{"formula": "CaAlSiH", "sg": "P3m1", "xc": "GLLB-SC", "average electron effective mass [m_0]": 0.29}
{"formula": "AlB2-type NbB2", "sg": "P6/mmm", "case": "under an applied pressure of 2 GPa", "xc": "GGA-PBE", "mean atomic volume [Å³/atom]": 9.2}
{"formula": "B2 PdCu", "sg": "Pm-3m", "case": "(001) in-plane biaxial strain of -1.2%", "xc": "GGA-PBE", "mean carrier speed at the Fermi energy [10⁵ m/s]": 3.697, "isotropically averaged Drude plasma energy [eV]": 5.686, "bare in-plane plasma frequency ωp,ab [eV]": 5.723, "c-axis Drude plasma frequency [eV]": 5.612, "directionally averaged resistivity–mean free path product [10⁻¹⁶ Ω m²]": 9.568, "resistivity–mean free path product in the basal plane [10⁻¹⁶ Ω m²]": 9.545}
{"formula": "HfSiC2", "sg": "R3m", "case": "-0.5% biaxial strain in the (0001) plane", "xc": "MACE-MPA-0 (machine-learned potential)", "total energy per atom referenced to zero strain [meV per atom]": 0.514, "mean in-plane stress (negative in compression) [GPa]": -1.242}
{"formula": "CaPt5", "sg": "P6/mmm", "xc": "GGA-PBE", "density of states within about 0.2 eV of the Fermi energy [states/eV per atom]": 0.616}
{"formula": "ZnHgSeTe", "sg": "R3m", "xc": "GGA-PBEsol", "ρ [g/cm^3]": 6.920, "mean nearest-neighbour (NN) spacing [Å]": 2.593, "unit-cell parameter a [Å]": 4.291, "lattice parameter c [Å]": 21.34, "average distance from the Zn site to its 4 nearest neighbors [Å]": 2.576}
{"formula": "antiperovskite Sc3AlC", "sg": "Pm-3m", "xc": "GGA-PBEsol", "mean atomic volume [Å³/atom]": 17.8}
{"formula": "face-centered cubic Pd", "case": "uniaxial [001] strain of +2.4%, laterally clamped", "xc": "r²SCAN", "phonon-limited basal-plane resistivity at 300 K [μΩ·cm]": 10.90, "c-axis ρe-ph at 300 K [μΩ·cm]": 10.69, "total EPC strength λ": 0.429, "electron mean free path at 300 K [nm]": 7.101, "expt.": "unstrained Pd (fcc, Fm-3m): resistivity 10.5 μΩ cm (295 K), resistivity 10.8 μΩ cm (273 K)"}
{"formula": "ScInYN3", "sg": "P3m1", "xc": "GGA-PBE", "mean atomic volume [Å³/atom]": 13.1}
{"formula": "rutile GeO2", "sg": "P42/mnm", "case": "at 12 GPa", "xc": "GGA-PBEsol", "unit-cell parameter a [Å]": 4.341, "lattice parameter c [Å]": 2.863, "ρ [g/cm^3]": 6.440, "mean nearest-neighbour (NN) spacing [Å]": 1.867, "minimum first-shell distance around O [Å]": 1.867, "maximum distance from O to its first-shell neighbors [Å]": 1.871, "expt.": "GeO2 (P42/mnm) at ambient pressure: a = 4.395, c = 2.86 Å (X-ray diffraction); GeO2 (tetragonal, P42/mnm) at ambient pressure: density 6.239 g/cm³ (298 K)"}
{"formula": "PtS", "sg": "P42/mmc", "xc": "GGA-PBE", "remark": "doubtful: it includes the strain energy of another functional's geometry", "heat of formation [eV per atom]": -0.42, "expt.": "formation enthalpy -81.6 kJ/mol (cooperite)"}
{"formula": "Sr2CaN2", "sg": "I4/mmm", "xc": "PW91", "density of states within about 0.2 eV of the Fermi energy [states/eV per atom]": 0.638}
{"formula": "α-LiAlO2", "sg": "R-3m", "xc": "GW (G0W0 from PBE)", "computed band-gap energy [eV]": 9.25}
{"formula": "PbTiO3", "sg": "P4mm", "case": "+0.75% biaxial strain in the (001) plane", "xc": "r2SCAN0", "computed lowest direct band-gap energy E_dir [eV]": 4.388}
{"formula": "Ni3Pd", "sg": "P63/mmc", "xc": "GGA-PBEsol", "magnetic moment [μB/atom]": 0.59, "expt.": "Ni0.75Pd0.25 (alloy, Fm-3m): saturation moment per atom 0.59 μB"}
{"formula": "YSe", "sg": "Fm-3m", "case": "same cell size and shape as YS", "xc": "GGA-PBEsol", "remark": "without LO-TO splitting", "highest-frequency Γ mode without LO–TO splitting [cm^-1]": 266}
{"formula": "Cu2PdH2", "sg": "I4/mmm", "xc": "PET-MAD-S 1.6 (machine-learned potential)", "mean atomic volume [Å³/atom]": 8.7}
{"formula": "K3Sb", "sg": "P63/mmc", "xc": "DFT-LDA", "mean atomic volume [Å³/atom]": 38.9, "expt.": "volume 42.02 Å³/atom (diffraction)"}
{"formula": "Li3In2", "sg": "R-3m", "xc": "r²SCAN", "density of states within about 0.2 eV of the Fermi energy [states/eV per atom]": 0.202}
{"formula": "zinc-blende CdTe", "sg": "F-43m", "case": "-1% uniaxial strain along [111]", "xc": "Stillinger-Weber (force field)", "total energy per atom referenced to zero strain [meV per atom]": 0.474, "applied uniaxial stress (σ > 0 for tension) [GPa]": -0.438}
{"formula": "zinc-blende ZnSe", "sg": "F-43m", "case": "+2.25% equibiaxial strain in (001), other strain components zero", "xc": "GGA-PBE", "hole effective mass (harmonic mean over directions) [m_0]": 0.218, "total energy per atom referenced to zero strain [meV per atom]": 8.935, "mean in-plane stress (negative in compression) [GPa]": 2.547, "expt.": "unstrained ZnSe (zincblende, F-43m): hole mass 0.6 m_e"}
{"formula": "Ti", "sg": "P6/mmm", "case": "+0.5% axial strain in the [1-100] direction", "xc": "GGA-PBEsol", "mean transverse strain ε_trans [%]": -0.130}
{"formula": "t-ZrO2", "case": "+2% axial strain in the [110] direction", "xc": "mBJ", "remark": "doubtful", "hole effective mass (harmonic mean over directions) [m_0]": 1.583}
{"formula": "WMoCSi", "sg": "Pmm2", "xc": "GGA-PBEsol", "density of states within about 0.2 eV of the Fermi energy [states/eV per atom]": 0.461, "mean carrier speed at the Fermi energy [10⁵ m/s]": 3.984, "VRH shear modulus G [GPa]": 111.8, "Hill Young's modulus EH [GPa]": 294.1, "isotropically averaged Drude plasma energy [eV]": 4.336, "directionally averaged resistivity–mean free path product [10⁻¹⁶ Ω m²]": 12.67}